DFT results

Formula & Space group & System & expt. & Theory & Remark & Result \\
\hline
Zn3MoN4 & Pmn21 & - & a = 6.549, b = 5.673, c = 5.311 Å (295 K, diffraction, on the paper's own axes) & DFT (r2SCAN) & - & lattice constant a 6.506 Å; lattice constant b 5.631 Å; lattice constant c 5.304 Å; density 5.950 g/cm³; mean distance to the nearest neighbour 1.925 Å; mean distance from Mo to its 4 nearest neighbours 1.869 Å \\
Mg2SnSiN4 & I-4 & Si-site Ga, 1 in 4 & - & DFT (PBEsol) & - & lattice constant a 4.711 Å; lattice constant c 8.963 Å; mean distance from the doped site to its 4 nearest neighbours 1.934 Å; change in volume per atom 1.895 % \\
copper chromium disulfide & R3m & (11-20) facet, 5.2 Å film & - & DFT-LDA & - & work function 5.03 eV \\
Ga3AsSb2 & I-4m2 & (100) surface, 8.4 Å film & - & PBE+D3(BJ) & - & ionization energy 4.52 eV \\
In4AsSb3 & P-43m & - & - & DFT (PBEsol) & - & formation energy -0.09 eV per atom \\
LiCl & I4/mmm & - & LiCl (rock salt, Fm-3m): band gap = 9.4 eV (mostly low-temperature values) & GW (G0W0@PBEsol) & - & calculated band gap 8.50 eV \\
α-lead fluoride & - & (010) facet, 7.7 Å film & bulk PbF2 (cubic, Fm-3m): band gap = 5.0 eV & PBE0@PBE & - & calculated smallest direct gap 6.475 eV \\
tantalum hemicarbide & Fd-3m & (001) facet, 4.4 Å film & - & DFT (PBE) & - & work function 3.93 eV \\
breithauptite (NiSb) & P63/mmc & (10-10) surface, 6.9 Å film & - & DFT (PBE) & - & mean distance to the nearest neighbour 2.540 Å; distance between the film's outermost nuclei 5.537 Å; shortest distance between two atoms 2.496 Å \\
indium phosphide & - & (110) facet, 10.5 Å film & surface energy = 0.86 J/m² (single crystal, (110) face, indentation bend fracture) & PET-OMAD-S (machine-learned potential) & - & surface energy 0.70 J/m² \\
indium arsenide & Pa-3 & - & InAs (F-43m): volume = 27.79 Å³/atom (diffraction) & DFT (r2SCAN) & - & volume 26.1 Å³ per atom \\
Cd2ZnS3 & Imm2 & neutral Cd antisite on the Zn site, 30-atom cell, from the pure elements & - & vdW-DF-cx & doubtful: it includes the strain energy of another functional's geometry & formation energy 0.31 eV \\
TiCoSi4 & Amm2 & (010) surface, 6.9 Å film & - & MACE-MPA-0 (machine-learned potential) & - & surface energy 1.34 J/m² \\
hexagonal MnCoGe & - & - & saturation moment per atom = 0.9267 μB (hexagonal Ni2In-type, literature measurement) & optB86b-vdW & - & magnetic moment 1.02 μB per atom \\
MoWSe4 & P-6m2 & S substituting for Se (next to 3 Mo), 1 in 16 & - & MACE-MPA-0+D3(BJ) (machine-learned potential) & - & substitution energy -0.38 eV \\
Y2Sc2AlN5 & Cm & Sc-site Pb (site 1 of 2), 25% Pb & - & vdW-DF-cx & doubtful: the moment doesn't fit the electron count, so bands are partly filled on this k-mesh & net spin moment of the cell 0.792 μB; largest spin moment on one atom 0.133 μB \\
monoclinic GaAlO3 & - & (100) facet, 17.5 Å film & - & DFT (PBE) & doubtful: it includes the strain energy of another functional's geometry & surface energy 0.61 J/m² \\
Cd5S4Se & R3m & neutral O at an interstitial site, 30-atom cell & - & DFT (r2SCAN) & - & calculated widest gap near the Fermi level 1.114 eV; calculated gap between filled and empty levels 1.114 eV \\
dyscrasite (Ag3Sb) & Pmm2 & Ag-site Cd (site 3 of 3), 16.7% Cd & - & DFT (PBE) & - & lattice constant a 3.231 Å; lattice constant b 4.697 Å; lattice constant c 5.506 Å; mean distance from the doped site to its 12 nearest neighbours 3.080 Å; change in volume per atom 3.632 % \\
VCrO2Cl2 & Pmm2 & sheet, 3 layers & - & LDA+U & doubtful & electron affinity 5.53 eV \\
TiCuAl2 & Imm2 & - & - & EAM (force field) & doubtful: it relaxed to a cell whose proportions differ from the given one's by over 8% & bulk modulus 82 GPa \\
wurtzite CdTe & P63mc & (11-20) surface, 11.6 Å film & CdTe (phase not stated): ionisation energy = 5.78 eV (photothreshold) & DFT (r2SCAN) & - & ionization energy 5.65 eV \\
AuAg & R-3m & (10-10) surface, 6.8 Å film & - & DFT (PBEsol) & - & work function 4.92 eV \\
HgMg4Te5 & I-4 & (100) facet, 15.3 Å film & - & RPBE & - & calculated band gap 0.72 eV \\
B20 osmium monosilicide & - & (001) facet, 4.7 Å film & - & revPBE & - & work function 4.79 eV \\
Fe3WCo2Ni2 & Cmm2 & - & - & DFT-LDA & - & volume 10.7 Å³ per atom \\
HgZnSSe & P3m1 & (11-20) facet, 4.1 Å film & - & DFT (r2SCAN) & - & ionization energy 6.20 eV \\
CaAgAs & P-62m & - & - & SevenNet-0 (machine-learned potential) & - & formation energy -0.78 eV per atom \\
Y2BiO2 & I4/mmm & (100) facet, 7.8 Å film & - & DFT-LDA & - & surface energy 1.22 J/m² \\
tetragonal silver indium selenide & - & (110) facet, 6.6 Å film & - & PBEsol+D3(BJ) & doubtful: it includes the strain energy of another functional's geometry & surface energy 0.53 J/m² \\
BaCaHf2O6 & I-42m & - & - & DFT-LDA & - & calculated band gap 3.99 eV \\
In2GeSiO7 & Cm & neutral O-site vacancy (site 2 of 5), 33-atom cell, from the pure elements & - & DFT (PBEsol) & - & formation energy 3.44 eV \\